We ran DFT-r2SCAN on a (110) film of CaYS2 (about 11 Å thick ({100} on the underlying cubic axes), with Sr for the outermost Ca) (remark: doubtful) and found that its workfunction is 1.60 eV.
When ZnSbTe2Cl (C2/m, #12) is calculated with DFT-HSE06, the density is 5.370 g/cc, the average nearest-neighbor distance ⟨dNN⟩ is 2.743 Å, the lattice parameter a is 14.06 Å, the b-axis length is 4.055 Å, the c is 10.38 Å and the conventional unit cell angle β is 93.31 °.
When a neutral Nb antisite on the Zr site (Nb_{Zr}) in Zr2Nb2C3 (R-3m, #166) (28-atom cell, from the pure elements) is calculated with DFT-r2SCAN, the ΔEf is 0.35 eV.
We ran mBJ on an As atom occupying a Se lattice site (As_{Se}) (site 1 of 2) in Mg3Se2Te (Cc, #9) (1 in 16) and found that its total magnetic moment per cell is 1 μB and its max. atomic spin moment ms is 0.354 μB.
When Pd12In3Sn (P4/mmm) is calculated with N12, the DOS within ~0.4 eV of EF is 0.715 states/eV per atom.
We ran DFT-r2SCAN on Ta4Ir5 (I4/mmm, #139) and found that its atomic volume is 15.8 Å³/atom.
When a neutral O interstitial in MgZnSe2 (Cm) (24-atom cell, from the pure elements) is calculated with DFT-PBEsol (remark: doubtful: it relaxed to a cell whose proportions differ from the given one's by over 8%), the ΔEf is -0.98 eV.
We ran DFT-HSE06 on a (010)-oriented La2PdIn2 surface (C2/m, #12) (4.0 Å film) (remark: doubtful: it includes the strain energy of another functional's geometry) and found that its surface formation energy is 0.93 J/m2.
When a (110)-oriented rutile VO2 surface (12.8 Å film) is calculated with SevenNet-l3i5 (machine-learned potential), the surface formation energy is 0.55 J/m2.
When HfNAt (Pmmn, #59) is calculated with r2SCAN+D3(BJ), the effective mass of electrons is 0.41 m_0.
We ran GAM on a (100)-oriented Cd5Se4Te surface (I-4, #82) (9.7 Å film) and found that its calculated direct gap Eg,dir is 0.980 eV. When CdSe0.8Te0.2 (alloy, P63mc) is measured, the band gap is 1.56 eV (film, optical absorption).
We ran DFT-HSE06 on a (001)-oriented YInO3 surface (Pnma, #62) (10.9 Å film) and found that its average nearest-neighbor distance ⟨dNN⟩ is 2.147 Å, its slab thickness between the outermost nuclei is 9.799 Å and its minimum interatomic distance is 2.105 Å.
When CdZn2HgSTe3 (Amm2, #38) is calculated with DFT-r2SCAN, the atomic volume is 29.3 Å³/atom.
We ran DFT (LDA) on a (010)-oriented InGaAl3Sb5 surface (Imm2, #44) (8.8 Å film) and found that its EA is 4.16 eV.
When the (10-10) surface of Ti2GaC MAX phase (P63/mmc) (10.5 Å film) is calculated with HSEsol, the workfunction is 3.73 eV.
When LiCu3MnSe4 (P-43m, #215) is calculated with DFT-HSE06, the max. atomic spin moment ms is 4.075 μB.
We ran DFT-r2SCAN on a (100)-oriented Ni2Cu13 surface (P-1, #2) (8.1 Å film) and found that its workfunction is 4.59 eV.
When a (11-20)-oriented KZn4P3 surface (R-3m, #166) (8.0 Å film) is calculated with DFT (LDA), the EA is 3.40 eV.
When a (100) film of Sc2Zn2Sn (about 10 Å thick (on the ordered crystal's own axes), with Hf for the outermost Sc) is calculated with DFT (LDA), the workfunction is 4.20 eV.
We ran rVV10 on a neutral Pb vacancy (V_{Pb}) (site 1 of 2) in SrPb3S4 (Cmmm, #65) (32-atom cell) and found that its calculated maximum bandgap in the neighbourhood of the Fermi energy is 0.789 eV and its calculated highest occupied to lowest unoccupied eigenvalue gap is 0.000 eV.
When a Sr atom occupying a U lattice site (Sr_{U}) in USi3 (Pm-3m, #221) (1 in 8) is calculated with DFT-r2SCAN, the lattice parameter a is 4.036 Å, the avg. dopant–NN distance (12 neighbors) is 2.894 Å and the ΔV/V (per-atom volumes) is 2.174 %.
We ran TASK on the (100) surface of HfVO4 (C2/m) (12.1 Å film) and found that its magnetization M is 0.17 μB per atom.
We ran BEEF-vdW on a (100)-oriented Au2Cu13 surface (P-1, #2) (10.7 Å film) and found that its DOS within ~0.2 eV of EF is 0.275 states/eV per atom.
We ran r2SCAN+D3(BJ)-ATM on a Ba atom occupying a Sr lattice site (Ba_{Sr}) in SrYIr4 (F-43m, #216) (1 in 4) and found that its ΔE_sub is 0.98 eV.